Calculations on ordered NbS1.25Se0.75 in P3m1, #156 ((0001)-plane biaxial strain: +1%) with r2SCAN+D3(BJ) yield an elastic strain energy of 2.770 meV/atom and a direction-averaged in-plane stress σip (positive for tension) of 2.225 GPa. Calculations on Ag5CuSn2 in Pmm2, #25 with SevenNet-l3i5 (machine-learned potential) (remark: without LO-TO splitting) yield a highest Γ-point phonon frequency of 138 cm^-1. Calculations on ZrW2N3 in Immm, #71 with r²SCAN yield a D(E) averaged from about 0.2 eV below to about 0.2 eV above EF of 0.444 states/eV per atom. With GGA-PBE, we obtain for In2GaSb3N6 in Cm, #8 an average volume per atom of 19.0 Å3/atom. With GGA-PBEsol, we obtain for Fe2Se3O9 in P6_3/m, #176 (under uniaxial strain of -1.5% in the [0001] direction) (remark: not the ground state) a net magnetization of 0.71 μ_B/atom. Calculations on ScAu2 in I4/mmm, #139 with r²SCAN yield an average volume per atom of 18.4 Å3/atom. Calculations on Ga4TeSe2S in P3m1 with PBE+D3(BJ) yield a calculated energy gap of 0.59 eV. With GFN1-xTB (tight binding), we obtain for Sn7Si5 in P3m1 (+2.4% uniaxial strain along [11-20], other dimensions held) an elastic strain energy of 2.563 meV/atom and a σ_uniaxial (tensile > 0) of 1.327 GPa. With GFN1-xTB (tight binding), we obtain for ordered Si0.5Ge0.5 in Pmma, #51 ((100)-plane biaxial strain: -1.2%) a softest optical mode frequency at q = 0 (negative if unstable) of 78.35 cm^-1. With MACE-MPA-0 (machine-learned potential), we obtain for Hg2Nb2O7 pyrochlore ((001)-plane biaxial strain: +0.5%) an elastic strain energy of 0.429 meV/atom and a direction-averaged in-plane stress σip (positive for tension) of 0.991 GPa. Calculations on In3Ga2AlN6 in Cm, #8 with GFN1-xTB (tight binding) (remark: without LO-TO splitting) yield a highest Γ-point phonon frequency of 494 cm^-1. With GFN1-xTB (tight binding), we obtain for Co3PtSi8 in Pmmm, #47 a Hill-averaged shear modulus GH of 28.39 GPa and a Young's modulus (Voigt–Reuss–Hill average) of 80.08 GPa. With DFT-LDA, we obtain for TiSnZrSe6 in Cm (remark: doubtful: it includes the strain energy of another functional's geometry) a heat of formation of -0.94 eV atom⁻¹. With GGA-PBEsol, we obtain for Zn2Cd3S4Te in I-4m2, #119 a Debye temperature ΘD from the average sound velocity of 225.2 K. With PET-OMAD-S (machine-learned potential), we obtain for K4ZnPAs in R3m, #160 a bulk modulus K of 17 GPa. Calculations on ordered Hf0.5Ti0.5B2 in P6/mmm, #191 ([0001] axis strained by +3.6%, remaining dimensions unchanged) with r²SCAN yield a D(E) averaged from about 0.2 eV below to about 0.2 eV above EF of 0.114 states/eV per atom, an elastic strain energy of 15.78 meV/atom and a σ_uniaxial (tensile > 0) of 15.11 GPa. Calculations on Ba2ZrTiO6 in P4mm, #99 with GGA-PBEsol yield a density of 6.130 g/cm³, a mean nearest-neighbour (NN) spacing of 2.139 Å, a unit cell dimension a of 5.748 Å, a unit-cell edge length c of 4.180 Å and a shortest Ti–X distance (X any atom) of 1.809 Å. Calculations on tetragonal bismuth chloride oxide (under 6 GPa) with GW (G₀W₀@PBEsol) yield a calculated energy gap of 3.67 eV. Measurements on BiOCl (P4/nmm) at ambient pressure find a band gap of 3.2 eV (indirect). Calculations on HfNb2V3N6 in P3m1 (+1% uniaxial strain along [11-20]) with GGA-PBEsol yield a D(E) averaged from about 0.4 eV below to about 0.4 eV above EF of 0.402 states/eV per atom. Calculations on a free-standing 2D crystal of ReNbS2Te2 (+3.6% in-plane biaxial strain) with GGA-PBEsol (remark: doubtful) yield an ionization potential of 4.32 eV. With GGA-PBEsol, we obtain for Lu4Ag2LiCuS8 in Cm (-2.25% biaxial strain in the (001) plane, other dimensions held) (remark: doubtful) an elastic strain energy of 11.64 meV/atom. With PBE+D3, we obtain for Li2CdPb in Fm-3m, #225 an average volume per atom of 19.4 Å3/atom. In the lab, it shows a volume of 18.71 Å³/atom (diffraction). Calculations on TaNbP2 in P-6m2 with WC yield a calculated energy gap of 0.00 eV. Calculations on C in Fd-3m with HSE03 yield a calculated Eg^dir of 6.769 eV. Experiment gives it a smallest direct gap of 7.3 eV (diamond, 298 K). Calculations on Ti3Nb2N5 in Immm (+2% biaxial strain in the (001) plane) with GGA-PBE yield a D(E) averaged from about 0.2 eV below to about 0.2 eV above EF of 0.478 states/eV per atom. Calculations on body-centered cubic gold with SevenNet-0 (machine-learned potential) yield a c11 of 114.0 GPa, a c12 of 131.5 GPa and a c44 of 22.11 GPa. Calculations on Ga4P3Sb in Amm2 with GFN1-xTB (tight binding) yield a softest optical mode frequency at q = 0 (negative if unstable) of 36.98 cm^-1. Calculations on Pt3Pd5Si4 in P3m1 with MACE-MPA-0 (machine-learned potential) yield a bulk modulus K of 151 GPa. Calculations on Mg2CdZnO4 in P4/mmm (-0.5% biaxial strain in the (100) plane) with HSE06@PBE yield a calculated Eg^dir of 3.600 eV. Calculations on CoPd3 in P-6m2, #187 (under 2 GPa) with DFT-LDA yield a unit cell dimension a of 2.661 Å, a unit-cell edge length c of 17.24 Å, a density of 11.88 g/cm³, a mean nearest-neighbour (NN) spacing of 2.588 Å and an average of the 12 shortest interatomic distances from the Co site of 2.606 Å. With optB86b-vdW, we obtain for HfCoCuAl in Pmm2, #25 a heat of formation of -0.17 eV atom⁻¹. Calculations on Hf2NbTi2C5 in Imm2, #44 with r²SCAN yield a largest C–ligand distance in the first coordination shell of 2.307 Å.